Calculated properties

1. scheelite-type AgTcO4 (I41/a, tetragonal), at 3 GPa: HSE theoretical band gap 2.47 eV
2. Ga2AlN3 (Immm, orthorhombic), -1% uniaxial strain parallel to [001]: HSE06@PBE theoretical band gap 2.58 eV; vs measured: Ga2AlN3 (alloy, P63mc): band gap = 4.09 eV (film, photoluminescence peak)